Simulation summary

Nb6CN2 (P-31m) / LDA / DOS near EF (about ±0.2 eV) 0.365 states/eV per atom
cubic BaSrZrPdO6 (F-43m, No. 216) / GGA-PBEsol / formation energy per atom -2.5 eV atom⁻¹
tetragonal MgAlGaSnAs4 (I-4, No. 82), under an applied pressure of 3 GPa / HISS / lowest zone-centre optic mode frequency (negative when imaginary) 77.41 cm-1
ZrSiO4 (P63mc) / HSE / density 2.191 g/cm³ / mean nearest-neighbour (NN) spacing 1.673 Å / lattice parameter along the a axis 5.819 Å / cell parameter along the c axis 9.477 Å / ⟨dNN⟩ (Zr site, 4-fold coordination) 1.940 Å; vs experimental value: ZrSiO4 (α, I41/amd): density = 4.7 g/cm³
CsLi2As (R-3m) / PBEsol+D3(BJ) / K0 24 GPa
monoclinic ZrTi3Si4 (Pm, No. 6) / SevenNet-l3i5 (machine-learned potential) / formation energy per atom -0.8 eV atom⁻¹
Ba2In2O5 (P21/c) / LAK / calculated band-gap energy 2.4 eV; vs experimental value: Ba2In2O5 (Ima2): optical gap = 2.94 eV (at an unstated temperature, by diffuse reflectance spectroscopy, on a polycrystal)
Ti4W5 (P-3m1) / r²SCAN / formation energy per atom 0.0 eV atom⁻¹
trigonal Ga2Al4P3Sb3 (P3m1, No. 156), at the lattice parameters of Ga2Al4P3As3 / HSE / calculated direct gap Eg,dir 0.518 eV
monoclinic InSiS3 (C2/m, No. 12) / HSE06+D3(BJ) / formation energy per atom -0.8 eV atom⁻¹
tetragonal Ta2MoSi2 (P4/mbm, No. 127) / PET-OMAD-S (machine-learned potential) (remark: without LO-TO splitting) / ω_max(Γ) 479 cm-1
La2AsTe (P4/mmm) / r2SCAN+D3(BJ) / formation energy per atom -1.8 eV atom⁻¹
cubic FeIr7 (Fm-3m, No. 225) / BEEF-vdW (remark: not the ground state) / spin polarization near EF 11.99 % / arithmetic mean of the Voigt and Reuss shear moduli 187.0 GPa / polycrystalline Young's modulus (Hill) 463.2 GPa / elastic stiffness constant C11 479.7 GPa / elastic stiffness constant C12 202.7 GPa / elastic stiffness constant C44 228.7 GPa
LaTi2Ga2 (I4/mmm), on the lattice of LaSc2Ga2 / r²SCAN / lowest zone-centre optic mode frequency (negative when imaginary) 98.56 cm-1
tetragonal Zr2Ag3 (I4/mmm, No. 139) / GGA-PBEsol / calculated band-gap energy 0.0 eV
cubic KTaO3, uniaxial strain ε = -1.2% along [001] / MGGAC / calculated band-gap energy 2.7 eV; vs experimental value: unstrained KTaO3 (Pm-3m): band gap = 3.4 eV
Si (Ia-3) / GGA-PBEsol (remark: doubtful: the k-mesh, or the interpolation on it, may be too coarse) / Grüneisen constant γ at room temperature 0.008; vs experimental value: Si (Fd-3m): Grüneisen parameter = 0.44 (single crystal, 300 K)
monoclinic MgCd2Zn4O7 (Cm, No. 8), (001) in-plane biaxial strain of +0.5% / HSE / lowest zone-centre optic mode frequency (negative when imaginary) 64.55 cm-1
AlRhF6 (R-3) / HSE / calculated direct gap Eg,dir 4.303 eV / harmonic mean of the directional hole effective masses 4.503 m_e / arithmetic mean of the Voigt and Reuss shear moduli 49.60 GPa / polycrystalline Young's modulus (Hill) 109.1 GPa / elastic stiffness constant C11 98.63 GPa / elastic stiffness constant C12 -17.29 GPa
NiAuTe (F-43m) / PBEsol+DMFT / highest long-lived on-site d-electron moment in the paramagnetic (PM) phase 0.109 Bohr magnetons / largest unscreened (instantaneous) d-shell local moment 0.974 Bohr magnetons / QP mass enhancement 1.367
tetragonal Ir2CuZn (P4mm, No. 99), uniaxial strain ε = -0.75% along [100] / GGA-PBEsol / lowest zone-centre optic mode frequency (negative when imaginary) 108.6 cm-1
trigonal FeTaCSe2 (P3m1, No. 156) / r2SCAN+D3(BJ) / formation energy per atom -0.4 eV atom⁻¹
stannite-type Cu2HgSnS4, +1.5% (001) biaxial strain, out-of-plane dimension fixed / r²SCAN / strain energy 4.424 meV atom⁻¹ / mean in-plane stress (negative in compression) 2.142 GPa
η-Ti3N2, under an applied pressure of 5 GPa / LDA / mean atomic volume 10 Å^3/atom